At the DFT (PBE) level, MgZnSe2 (P3m1) shows an atomic volume of 25.3 A^3/atom.
According to DFT (PBE), CuO2 (Fd-3m) (remark: doubtful) has a formation energy of -0.05 eV atom⁻¹.
At the DFT (PBE) level, PtAg2 (I4/mmm) shows a computed band gap of 0.00 eV.
At the DFT (PBEsol) level, Al2CS (P3m1) (-2.4% biaxial strain in the (11-20) plane, other dimensions held) shows an electron band mass of 0.36 m_e.
At the r2SCAN meta-GGA level, Rb5AgTe3 (P-62m) (at 2 GPa) shows an atomic volume of 41.3 A^3/atom.
At the DFT-LDA level, BiSc2InN4 (P4/mmm) shows a DOS within ~0.2 eV of EF of 0.120 states/eV per atom.
According to SevenNet-l3i5 (machine-learned potential), TiTaGeSi3 (C2) has a bulk elastic modulus of 146 GPa.
According to r2SCAN+rVV10, RuO4 (C2/c) (at 6 GPa) has a hole effective mass (harmonic mean over directions) of 1.525 m_e.
According to DFT-LDA, Zn (Fm-3m) (remark: doubtful) has an avg. Fermi velocity vF of 14.19 10⁵ m/s.
In experiments on CO2 (Pa-3), the volume is 14.82 Å³/atom (150 K, diffraction). According to r2SCAN meta-GGA, CO2 (P6_422) has an atomic volume of 8.0 A^3/atom.
At the PBE0@PBE level, HfSnTe4 (I-4) (-2.4% biaxial strain in the (001) plane) shows a computed smallest direct gap of 1.793 eV.
At the Stillinger-Weber (force field) level, Hg4TeSe2S (P-42m) shows a bulk elastic modulus of 52 GPa.
According to DFT (PBE), In3AlO6 (R32) has a computed smallest direct gap of 1.897 eV.
At the DFT (PBE) level, AgCu2Ga (F-43m) shows a DOS within ~0.2 eV of EF of 0.278 states/eV per atom and an avg. Fermi velocity vF of 11.82 10⁵ m/s.
Experimentally, GeS2 (amorphous) has a bulk modulus of 13.5 GPa. At the PBE+D3(BJ) level, GeS2 (Pa-3) shows a bulk elastic modulus of 87 GPa.
According to MACE-MPA-0 (machine-learned potential), MgZnZr2O6 (Cm) has an atomic volume of 11.5 A^3/atom.